Calculated properties

crystal	symmetry	system	functional	cell volume per atom [Å³ per atom]	experimental value
trigonal SrZrTeO6	P312	at p = 3 GPa	TPSS	14.7	-
Hf5Se4	I4/m	-	TM	20.6	-
orthorhombic SnAl2O4	Cmcm	-	r2SCAN meta-GGA	10.6	-
orthorhombic CdHg2Zn3Se6	Pmm2	-	DFT (PBEsol)	25.4	-
tetragonal Nb8Ti	I4/mmm	-	PET-OMat-S (machine-learned potential)	18.2	-
monoclinic CoPtCu5	Cm	ε_biax = -1% in the (001) plane	DFT (PBEsol)	11.7	-
orthorhombic AgInTeS	I212121	uniaxial strain ∥ [100]: +2%	PBEsol+D3(BJ)	27.1	-
SnBiTe3	P21/m	-	r2SCAN meta-GGA	35.6	-
cubic YGaBr6	Fm-3m	-	SevenNet-0 (machine-learned potential)	39.5	-
cubic Ru3GaC	Pm-3m	-	MACE-MPA-0 (machine-learned potential)	12.9	-
cubic In2Ge2O7	-	ε_biax = +0.75% in the (111) plane	HSE06 hybrid DFT	10.5	unstrained In2Ge2O7 (C2/m): volume = 12.73 Å³/atom (300 K, diffraction)
orthorhombic YCuAlGa	Cmc21	-	PET-OMat-S (machine-learned potential)	18.0	-
CuNb2Sb3	P-4m2	-	r2SCAN meta-GGA	19.8	-
tetragonal Co3Zn2	P4/mmm	-	optPBE-vdW	12.0	-
rhombohedral Pt3CuGe6	R-3m	uniaxial strain ∥ [0001]: +1%	DFT (PBEsol)	17.4	-
monoclinic C8H6Se2	P21/c	-	HSE06+D3(BJ)	12.0	-
AlCo2Cu4	P1	-	MACE-MPA-0 (machine-learned potential)	11.8	-
trigonal Zn2PbS3	P-3m1	-	MACE-MPA-0 (machine-learned potential)	19.7	-
CdAl4As2P2S	Pm	+0.75% biaxial strain in the (001) plane	HSE06 hybrid DFT	22.5	-
MnPt7Si2	I4/mmm	-	DFT (PBEsol)	15.0	-
Rb3ClBr2	P-3m1	-	HSE06 hybrid DFT	40.5	-
tetragonal La2MnO4	I4/mmm	-	PET-OMat-S (machine-learned potential)	14.7	-
tetragonal TaNi4Al5	P4/mmm	-	rMS-RPBEl	12.8	-
Hg3ZnS2Se2	Cmm2	-	MS2	25.8	-
orthorhombic Na2FeH4	Fmmm	parallel magnetic moments	DFT (PBEsol)	9.3	-
tetragonal Hg2MgSTe2	I-4m2	ε_biax = -0.5% in the (110) plane	DFT (PBEsol)	30.9	-
HfSn3O8	Cmmm	-2.25% biaxial strain in the (100) plane	MACE-MPA-0+D3(BJ) (machine-learned potential)	12.0	-
tetragonal W2NiPt	P4/mmm	-	EAM (force field)	15.2	-
rhombohedral Y2PtPd3	R-3m	-	DFT (PBEsol)	18.2	-
orthorhombic SbVO4	Cmc21	-	DFT (PBEsol)	12.4	-
HfOSe	P4/nmm	-1.5% biaxial strain in the (110) plane	DFT (PBEsol)	14.0	-
monoclinic HfZrB	P21/m	P21/m site ordering, fraction of unlike pairs = 54%	r2SCAN meta-GGA	16.6	-